Calculated properties

DFT (PBEsol) gives CaSrO4 (space group No. 97) (ε_[001] = -1.5%, uniaxial) an average transverse strain of 0.218 %.
r2SCAN meta-GGA predicts that WReO6 (space group No. 123) (P = 8 GPa) has a near-Fermi-level density of states (DOS, window half-width ≈ 0.2 eV) of 0.156 states/eV per atom.
DFT (PBEsol) predicts that CuInCr4S8 (space group No. 216) has a largest local magnetic moment (spin contribution) of 2.951 μB. Experimentally, CuInCr4S8 (F-43m) has an ordered moment of 2.54 μB (A-site ordered spinel (breathing pyrochlore), for Cr, 2 K, powder neutron diffraction).
DFT (PBEsol) predicts that Pt2GeSi (space group No. 25) (in the Ni2GeSi lattice) has a nearest-neighbor distance averaged over all atoms of 2.337 Å and an avg. NN distance at the Pt site (10 neighbors) of 2.536 Å.
DFT (PBEsol) gives YCuOS (space group No. 25) (P = 20 GPa) (remark: doubtful) a shortest Cu–neighbor distance in the first coordination shell of 1.996 Å.
DFT (PBEsol) gives Li2TaNbO6 (space group No. 146) a cell volume per atom of 10.5 Å3/atom.
PBE0@PBE predicts that a two-dimensional structure of CaBr2 (in the PbBr2 lattice) has a theoretical band-gap energy of 6.92 eV.
SevenNet-l3i5 (machine-learned potential) predicts that Al4P2AsSb (space group No. 25) (ε_[010] = -1%, uniaxial) has a lowest zone-center optical phonon frequency (negative if imaginary) of 74.99 cm^-1.
optB88-vdW gives CaIn2 (space group No. 194) a cell volume per atom of 27.8 Å3/atom.
DFT (PBEsol) gives Na6CdI8 (space group No. 225) a static dielectric constant of 7.3.
DFT (PBEsol) gives zincospiroffite (Zn2Te3O8) a theoretical min. direct gap of 3.234 eV.
DFT (PBE) gives Nb2O5 (space group No. 59) ((001) in-plane biaxial strain of +2.4%, no out-of-plane cell relaxation) (remark: doubtful) an E(ε) − E(0) of 20.72 meV atom⁻¹.
DFT (PBEsol) predicts that TiCuAl2 (space group No. 44) (+4.5% axial strain along [010] at fixed cross-section) has a near-Fermi-level density of states (DOS, window half-width ≈ 0.2 eV) of 0.849 states/eV per atom, a mean carrier speed at the Fermi energy of 3.532 10⁵ m/s, an E(ε) − E(0) of 19.57 meV atom⁻¹ and a uniaxial stress (tension positive) of 9.016 GPa.
EAM (force field) predicts that Co5Cu3 (space group No. 187) has a cell volume per atom of 11.4 Å3/atom.
HSE06 hybrid DFT gives a two-dimensional structure of TiS2 an ionization potential (IP) of 6.01 eV.
CHGNet 0.3.0 (machine-learned potential) predicts that K2SnCl6 (space group Fm-3m) (at 1 GPa) has a cell volume per atom of 28.1 Å3/atom. In experiments on K2SnCl6 (Fm-3m) at ambient pressure, the volume is 27.45 Å³/atom (diffraction).
PET-OMAD-S (machine-learned potential) gives Si2CSn (space group No. 25) (P = 12 GPa) a cell volume per atom of 15.8 Å3/atom.
DFT (PBEsol) predicts that IrO2 (space group P42/mnm) (-0.75% biaxial strain in the (001) plane) has a perpendicular strain ε⊥ along the (001) normal of 0.504 %.
DFT (PBE) gives Ti2TaNbRu4 (space group Pmmm) a cell volume per atom of 15.3 Å3/atom.
DFT (PBE) predicts that WMo2ReS8 (space group P3m1) (-0.5% biaxial strain in the (0001) plane) has a near-Fermi-level density of states (DOS, window half-width ≈ 0.4 eV) of 0.251 states/eV per atom and a largest local magnetic moment (spin contribution) of 0.000 μB.
DFT-LDA predicts that PbGeO3 (space group No. 8) (ε_[100] = -1%, uniaxial) has an E(ε) − E(0) of 0.388 meV atom⁻¹ and a uniaxial stress (tension positive) of -0.470 GPa.
GW (G0W0 from PBE) predicts that Ga2AlAs3 (space group No. 119) (+3% isotropic strain within the (001) plane) has a theoretical band-gap energy of 0.90 eV.
DFT-LDA predicts that Si2CGe (space group No. 160) has a density of states at the Fermi energy of 0.215 states/eV per atom and a mean carrier speed at the Fermi energy of 8.096 10⁵ m/s.
r2SCAN meta-GGA gives WTeMo2O12 (space group No. 75) (-2.25% isotropic strain within the (100) plane) a unit cell dimension c of 7.530 Å, a mass per unit volume of 5.680 g/cm³, a nearest-neighbor distance averaged over all atoms of 1.839 Å, a shortest Te–neighbor distance in the first coordination shell of 1.877 Å, a largest Te–ligand distance in the first coordination shell of 1.895 Å and a perpendicular strain ε⊥ along the (100) normal of 1.008 %.
MS2 gives PtCu (space group P3m1) a near-Fermi-level density of states (DOS, window half-width ≈ 0.2 eV) of 0.551 states/eV per atom.
DFT (PBEsol) gives MnPdF4 (space group Cmmm) (no spin) a cell volume per atom of 12.8 Å3/atom.
DFT (PBEsol) gives GaBNP (space group No. 156) (in the AlBNP lattice) a theoretical band-gap energy of 0.53 eV.
DFT-LDA gives ThSi2 (space group No. 225) a cell volume per atom of 25.0 Å3/atom. In experiments on ThSi2 (P6/mmm), the volume is 19.35 Å³/atom (diffraction).
DFT (PBEsol) gives MgSnO3 (space group No. 140) a cell volume per atom of 11.9 Å3/atom.
DFT-LDA predicts that PbZrO3 (space group No. 221) (P = 5 GPa) has a cell volume per atom of 13.5 Å3/atom. In experiments on PbZrO3 (Pbam) at ambient pressure, the volume is 14.25 Å³/atom (300 K, diffraction).
DFT (PBEsol) gives CuIn5Te8 (space group No. 5) a theoretical band-gap energy of 0.15 eV. As measured, CuIn5Te8 (alloy, I-42m) has a band gap of 0.94 eV (UV-vis absorption).
DFT-LDA gives TiSn3S8 (space group No. 166) (ε_[11-20] = +1%, uniaxial) a theoretical min. direct gap of 0.373 eV.